garnet-type Al2Co3Si3O12 was studied in revPBE (remark: in its own antiferromagnetic order), where its magnetic moment per atom equals 0.00 μ_B/atom.
When Fe3Al2Si3O12 (Ia-3d) is measured, the bulk modulus is 180.1 GPa (almandine, from single-crystal elastic constants). Fe3Al2Si3O12 in Ia-3d was studied in r2SCAN+U, Reuss's bound at 300 K, where its bulk modulus equals 170 GPa.
Fe3P in I-4 was studied in revPBE+D3, where its mean atomic volume equals 10.7 Å³ per atom.
When Cu3Pd (Pm-3m) is measured, a = 3.7 Å (L1_2 (AuCu3 type), composition approximate). Cu3Au-type Cu3Pd was studied in rVV10, where its unit-cell parameter a equals 3.744 Å.
Within r2SCAN+D3, A15 AlNb3 in Pm-3n is found to have a magnetic moment per atom of 0.00 μ_B/atom.
GdScS3 in Pnma was studied in vdW-DF-cx, where its spin magnetic moment of Gd equals 6.89 μ_B.
As measured, EuSe (Fm-3m) has a bulk modulus of 52 GPa (cubic). rock-salt EuSe in Fm-3m was studied in r²SCAN, where its bulk modulus equals 48 GPa.
In experiments on ZnF2 (P42/mnm), the bulk modulus is 109.57 GPa (rutile, 298 K, isothermal, Hill average of single-crystal constants, ultrasonic pulse). Within r²SCAN, rutile-type ZnF2 is found to have a bulk modulus of 117 GPa.
As measured, VLuO4 (I41/amd) has a highest zone-centre phonon of 899 cm⁻¹ (Raman). Within rVV10, zircon-type VLuO4 in I4_1/amd (remark: without LO-TO splitting) is found to have an ω_max(Γ) of 881 cm^-1.
In experiments on AlNi3 (Pm-3m), the formation enthalpy is -150.8 kJ/mol (α'). L12 AlNi3 was studied in RPBE, where its heat of formation equals -0.42 eV per atom.
W2YbLiO8 in P2/c was studied in B3LYP, where its computed smallest direct gap equals 4.07 eV.
Within rVV10, Ir3La in R-3m is found to have a magnetic moment per atom of 0.00 μ_B/atom.
In experiments on YbSe (Fm-3m), the bulk modulus is 61 GPa (powder, high-pressure X-ray diffraction). rocksalt YbSe in Fm-3m was studied in optB88-vdW, where its bulk modulus equals 56 GPa.
Experimentally, SnZnCu2Se4 (I-4) has a formation enthalpy of -392 kJ/mol (calorimetry of direct synthesis from the elements). stannite SnZnCu2Se4 was studied in B3LYP, where its heat of formation equals -0.54 eV per atom.
Within AM05, half-Heusler BiPtLu is found to have a mean atomic volume of 23.8 Å³ per atom.
Experiment gives GaAgS2 (I-42d) a refractive index of 2.4 (chalcopyrite) and a size of the birefringence of 0.054 (at 10600 nm). Within DFT-LDA, chalcopyrite GaAgS2 (remark: of the electrons alone, at long wavelengths) is found to have a refraction index of 2.79 and an optical anisotropy Δn of 0.0329.